Ni2CuSn (Fm-3m) (temperature: 300) was studied in PET-MAD, anharmonic (SCPH), on a structure that the potential relaxed and DFT didn't, where its minimum static SCPH frequency in the supercell at 300 K with a machine-learning interatomic potential equals 25 1/cm, its static-limit frequency of the lowest-lying mode that doubles the unit cell, from SCPH at 300 K with a machine-learned force field equals 43 1/cm, its SCPH anharmonicity parameter σ at T = 300 K with quantum nuclear motion, using a machine-learning interatomic potential equals 0.27, its vibrational free energy at 300 K from SCPH with a machine-learned potential equals -29.7 meV per atom, its minimum T with no imaginary phonon modes (SCPH + MLIP) equals 0.0 K and its degree of anharmonicity σ at 300 K from SCPH with a machine-learning interatomic potential, neglecting zero-point vibrations equals 0.27.
Zn2SnSiP4 (I-4) was studied in HSE06, where its calculated minimum direct band gap equals 2.17 eV.
Within r²SCAN, ScZr3N4 (Pm-3m) is found to have a phonon-limited resistivity at 300 K along the most conductive direction (r2SCAN, with any spin-orbit correction) of 12.72 uOhm cm.
Within r2SCAN+U, BaMn2O4 (P21/m) is found to have a volume per atom of 13.9 A^3/atom.
Within r²SCAN, the (0001) surface plane of LiNbO2 (lithium niobite) (P63/mmc) is found to have a valence band maximum below the vacuum level of 1.30 eV.
Within Boltzmann equation in r2SCAN, ZnRuO4 (P2/c) is found to have a ratio of coherence conductivity κ_c to total lattice thermal conductivity κ_L at 300 K (BTE with the r2SCAN functional) of 7.03 % and a mean relative phonon linewidth at 300 K (BTE, r2SCAN) of 2.53 %.
ordered GaSb0.5P0.5 (P-4m2) was studied in HSEsol, where its calculated minimum direct band gap equals 0.83 eV, its calculated electronic band gap E_g with SOC included equals 0.64 eV, its density ρ equals 5.11 g/cm³ and its formation energy ΔE_cp relative to the most competing phases equals 76 meV per atom.
Y6C3Te2 (R-3m) was studied in r²SCAN (remark: the magnetic order is undecided), where its largest atomic magnetic moment equals 0.02 μ_B, its saturation magnetisation μ_0M_s equals 0.02 T and its abs((N_↑ − N_↓)/(N_↑ + N_↓)) at E_F equals 10 %.
The (001) surface plane of Cu7Ge3 (C2/m) was studied in r²SCAN, where its E_surf equals 0.91 J m-2.
Cu2In2SeS3 (C2) was studied in r²SCAN, where its volume per atom equals 22.0 A^3/atom.
Within r2SCAN+rVV10, with independent particles, Cu2CdSnTe2S2 (C2) (gap: own, wavelength: 365, period: 100, width: 30, height: 150) is found to have a Re(ñ) of the film at 365 nm of 3.20 and a film extinction coefficient at 365 nm of 1.14.
Experiment gives Mg2SiO4 (Fd-3m) a shear modulus of 120.4 GPa (single crystal, Brillouin spectroscopy). Experiment gives Mg2SiO4 (orthorhombic, Pnma) a Young's modulus of 201 GPa (polycrystal, 293 K). Within r2SCAN+U, ringwoodite (dimagnesium silicate) is found to have a G-modulus of 129 GPa and an elastic modulus of 316 GPa.
Within PBEsol, Y2AgAl3 (Cm) is found to have a bulk modulus of 82 GPa.
LuWO4 (P2/c) was studied in HSE06, where its calculated band gap equals 1.53 eV.
Ag2GeTe2S (Cmc21) was studied in HSE06+D3, where its ΔE_f equals -0.09 eV per atom.
Within r2SCAN+rVV10, the (01-12) surface plane of BaZnO2 (barium zinc oxide) (P3121) is found to have a valence band maximum below the vacuum level of 4.51 eV.
Within r²SCAN, the (11-21) surface plane of BaPd3Sn2 (P6mm) is found to have an E_surf of 0.67 J m-2.
Within r²SCAN, the (10-17) surface of RbDyO2 (R-3m) is found to have an E_surf of 0.66 J m-2.
Within derived from AMSET without the carriers' screening of phonons (r2SCAN's bands fitted to HSE06's, with spin-orbit coupling), and from the phonons' Boltzmann equation (r2SCAN+rVV10), ordered BeTe0.75Se0.25 (P-4m2) is found to have a peak n-type ZT at 900 K with the lattice thermal conductivity scaled from 300 K of 0.166.
SrReN3 (C2/c) (gap: own, wavelength: 2000, pitch: 900, height: 1000) was studied in Meep, on r2SCAN+rVV10, where its flat-lens zone efficiency at λ = 2000 nm equals 68 %.
Within DD-r2SCANH with spin-orbit coupling, ordered GaSe0.75S0.25 (P63mc) is found to have a DD-r2SCANH minimum direct gap minus fundamental gap of 0.03 eV.
NaBC4N4 (Fd-3m) was studied in r²SCAN, where its bulk modulus equals 21 GPa.
InAlSeS2 (Cmc21) was studied in HSE06, where its calculated band gap equals 2.59 eV.
ordered In0.5Ga0.5O (Ima2) was studied in r²SCAN, where its volume per atom equals 14.7 A^3/atom.
Within HSE06, K2Ti2O5 (C2/m) is found to have a volume per atom of 15.7 A^3/atom.
In the lab, SnWO4 (Pnna) shows a band gap of 1.7 eV (α, approximate). Within r2SCANh, SnWO4 (tin(II) tungstate) (Pnna) is found to have a calculated band gap of 2.18 eV.
SnNb5Se8 (C2/m) was studied in r²SCAN, where its current spin polarization P (majority minus minority) equals 0.00 %, its min. plasma freq. over all directions equals 0.88 eV, its largest principal value of the plasma frequency tensor equals 2.53 eV, its ρλ equals 47.7 10⁻¹⁶ Ω m², its (ρλ)_min (best transport axis) equals 25.3 10⁻¹⁶ Ω m² and its resistivity scaling figure of merit ρ_0 × λ (worst axis) equals 152.7 10⁻¹⁶ Ω m².
GaAsF6 (R-3) was studied in a fit to the RPA's screening (on r2SCAN's bands), where its range-separation parameter equals 1.37 Å⁻¹.
As measured, Ta2Co (I4/mcm) has a superconducting temperature of 0.82 K (C16). Within isotropic Eliashberg theory in r2SCAN, Ta2Co (I4/mcm) is found to have a T_c (iso. Eliashberg, r2SCAN) of 1.6 K.
olivine-type LiMgAsO4 was studied in Boltzmann equation in r2SCAN+U, where its κ_C/(κ_P + κ_C) at T = 300 K (r2SCAN+U phonon BTE) equals 16.22 %, its r2SCAN+U Boltzmann-transport phonon thermal conductivity anisotropy factor (highest/lowest direction) at T = 300 K equals 1.62, its κ_lat along the lowest-conductivity axis (T = 300 K, BTE, r²SCAN+U) equals 2.48 W/(m·K), its mean fractional linewidth ⟨Γ/ω⟩ at T = 300 K from the r2SCAN+U phonon Boltzmann equation equals 5.62 % and its average lattice thermal conductivity at 300 K (r2SCAN+U) equals 3.41 W/(m·K).
Within HSE06, ZrTaO4 (C2/m) is found to have a volume per atom of 12.2 A^3/atom.
Within r²SCAN, gamma2′-AuCd is found to have a G-modulus of 18 GPa and an elastic modulus of 52 GPa.